Simulation summary

Task: estimate the RPBE result for La4Y2O9 (space group C2/m) (-2.25% biaxial strain in the (100) plane) (remark: doubtful).
Answer: mean electron effective mass 1.41 electron masses

Q: What does DFT (LDA) give for Co₆TaGeSi (space group P6̄) (in the ferromagnetic phase)?
A: The net magnetic moment is 0.28 μB per atom.

Task: estimate the PET-OMat-S (machine-learned potential) result for Zr₂NbWC₄ (space group C2/m) (-1.2% uniaxial deformation along [100]).
Answer: volume 11.8 Å³ per atom

Q: What does DFT (LDA) give for MgZnO2 (space group P-4m2)?
A: The formation energy is -2.30 eV per atom.

Task: estimate the DFT-PBEsol result for C15 ZrCo₂ (at the lattice parameters of ZrCr₂).
Answer: density of states within about 0.2 eV of the Fermi level 1.340 states/eV per atom, spin polarisation near the Fermi level -41.94 % and largest spin moment on one atom 0.765 μB

Q: What does PET-OMAD-S+D3(BJ) (machine-learned potential) give for alpha-cristobalite-like CO₂ (+1.5% uniaxial deformation along [001])?
A: The volume is 7.5 Å³ per atom.
In the lab, unstrained CO2 (Pa-3) shows a volume of 14.82 Å³/atom (150 K, diffraction).

Task: estimate the DFT-PBEsol result for rock-salt TiN (space group Fm3̄m).
Answer: volume 9.3 Å³ per atom
When it is measured, the volume is 9.49 Å³/atom (diffraction).

Task: estimate the DFT-PBEsol result for Ti (space group P6/mmm).
Answer: bulk modulus 121 GPa
As measured, it has a bulk modulus of 111 GPa (polycrystal, resonant ultrasound).

Q: What does PBE+D3(BJ) give for w-BN (space group P63mc) (+0.75% biaxial strain in the (0001) plane)?
A: The volume is 6.0 Å³ per atom.
Experimentally, unstrained BN (F-43m) has a volume of 5.91 Å³/atom (diffraction).

Task: estimate the DFT-PBE result for TiNb₂N₃ (space group Immm).
Answer: volume 10.4 Å³ per atom

Task: estimate the DFT (r2SCAN) result for Zn5Se4Te (space group I-4m2) (+3% shear strain between [110] and [001]).
Answer: calculated band gap 1.53 eV

Task: estimate the PW91 result for InGa₄P₂Sb₃ (space group R3m).
Answer: calculated band gap 0.00 eV

Q: What does HSE06@PBE give for Sr₂ZrPbO₆ (space group Fm3̄m) (at the lattice parameters of Ba₂ZrPbO₆)?
A: The calculated band gap is 4.05 eV.

Q: What does revPBE give for KAg₂AsO₄ (space group I4̄2m) (+3% uniaxial deformation along [110])?
A: The calculated smallest direct gap is 1.185 eV.

Q: What does BLYP give for CdMg₄S₅ (space group R3m)?
A: The volume is 24.4 Å³ per atom.

Task: estimate the DFT (r2SCAN) result for Sc3AlN4 (space group C2/m) (-2.4% biaxial strain in the (001) plane).
Answer: energy relative to the unstrained cell 19.62 meV/atom and mean in-plane stress, positive in tension -12.90 GPa

Task: estimate the DFT-PBE result for hexagonal-diamond Ge (space group P6₃/mmc) ((0001) plane strained biaxially by -2%).
Answer: volume 23.2 Å³ per atom
As measured, unstrained Ge (Fd-3m) has a volume of 22.63 Å³/atom (298 K, diffraction).

Task: estimate the HSEsol result for GeScSb₃Te₇ (space group P3m1).
Answer: calculated band gap 0.59 eV

Q: What does MACE-MPA-0 (machine-learned potential) give for Cd₄Mg₂S₃Se₃ (space group P3m1)?
A: The bulk modulus is 46 GPa.

Task: estimate the DFT-PBE result for ScTlSe₂ (space group R3̄m) (-3.6% axial strain along [0001] at fixed cross-section).
Answer: energy relative to the unstrained cell 9.230 meV/atom and uniaxial stress, positive in tension -3.160 GPa

Task: estimate the DFT-PBEsol result for Hf₂Ti₃N₅ (space group I4/mmm).
Answer: volume 10.2 Å³ per atom

Task: estimate the DFT (LDA) result for AgF₂ (space group P4₂/mnm).
Answer: volume 13.9 Å³ per atom
Experimentally, AgF2 (Pbca) has a volume of 13.59 Å³/atom (diffraction).

Q: What does DFT (LDA) give for YCd₄PO₄ (space group P4/mmm) ((001) plane strained biaxially by +0.8%) (remark: doubtful: the k-mesh, or the interpolation on it, may be too coarse)?
A: The density of states at the Fermi level is 0.012 states/eV per atom.

Q: What does DFT-PBEsol give for Ag₂SiO₃ (space group Cmcm)?
A: The calculated band gap is 0.98 eV.

Task: estimate the MACE-MPA-0 (machine-learned potential) result for Pr₂O₃ (space group P3̄m1).
Answer: volume 16.1 Å³ per atom
Experimentally, Pr2O3 (P321) has a volume of 15.40 Å³/atom (diffraction).

Q: What does DFT-PBEsol give for ZrS₂ (space group P3̄m1) (remark: doubtful: it includes the strain energy of another functional's geometry)?
A: The energy relative to the P42/nmc structure is -177.3 meV/atom.

Task: estimate the DFT-PBE result for In₃SbPAs (space group P3m1).
Answer: bulk modulus 46 GPa

Q: What does DFT-PBEsol give for MnCr2O4 (space group F-43m) (on the lattice of MnAl2O4)?
A: The mean electron effective mass is 1.17 electron masses.

Q: What does PET-MAD-S 1.6 (machine-learned potential) give for Mg₅S₄Se (space group R3m) (remark: without LO-TO splitting)?
A: The highest zone-center phonon frequency is 410 cm⁻¹.

Q: What does DFT-PBEsol give for MgPbO₃ (space group R3c)?
A: The shear modulus (Hill average) is 67.71 GPa, the Young's modulus (Hill average) is 172.5 GPa, the elastic constant C11 is 234.9 GPa, the elastic constant C12 is 99.34 GPa and the elastic constant C13 is 75.49 GPa.

Task: estimate the Stillinger-Weber (force field) result for CdS (space group P3m1) ((0001) plane strained biaxially by +3%).
Answer: energy relative to the unstrained cell 18.34 meV/atom and mean in-plane stress, positive in tension 3.785 GPa

Q: What does PET-MAD-S 1.6 (machine-learned potential) give for Bi₄Te₂Se (space group R3̄m)?
A: The volume is 34.3 Å³ per atom.